Computed values

compound  symmetry  system  functional  remark  calculated min. direct gap [eV]  experiment
orthorhombic ordered AlAs0.5Sb0.5  Pmm2, No. 25  -  GGA-PBEsol  -  0.875  -
tetragonal AlIn2N4Y  I-4m2, No. 119  -  GGA-PBE  doubtful: the gap is so narrow that the bands may be crossed or inverted  0.232  -
HgCdTe2  P-4m2  on the lattice of HgZnTe2  r²SCAN  -  0.449  -
rhombohedral ordered AlP0.5As0.5  R3m, No. 160  +2.4% equibiaxial strain in (0001)  PBE+D3(BJ)  -  1.805  -
orthorhombic Ta2O5 (tantalum pentoxide)  Cmmm, No. 65  -  DFT-LDA  -  2.486  Ta2O5 (Amm2): band gap = 4.0 eV (powder, diffuse reflectance)
rhombohedral ordered CdS0.2Te0.8  R3m, No. 160  -  DFT-LDA  -  0.265  -
tetragonal ordered Cd0.5Zn0.5Se  P-4m2, No. 115  -  DFT-LDA  -  0.702  Cd0.5Zn0.5Se (alloy, F-43m): band gap = 2.1 eV (experimental value quoted from Adachi's 2009 compilation)
cubic Ca3I3P  Pm-3m, No. 221  -  GW (G0W0 from PBEsol)  -  2.613  -